First-principles data

- CaC2 (I4/mmm): HSEsol V/N 16 Å^3/atom [experimental value: CaC2 (P-1): volume = 16.32 Å³/atom (diffraction)]
- CdSiP₂ (I-42d), structure from r2SCAN relaxation: QSGW with the vertex calculated bandgap energy 2.2 eV [experimental value: band gap = 2.1 eV (chalcopyrite, 300 K)]
- Na₂B₈O₁₃ (P2₁/c): PET-OMATPES (a learned potential that was trained on r2SCAN), at its own relaxed structure and not DFT's V/N 10 Å^3/atom [experimental value: volume = 10.70 Å³/atom (diffraction)]
- Er (P63/mmc): rev-vdW-DF2 V/N 30 Å^3/atom [experimental value: volume = 30.64 Å³/atom (diffraction)]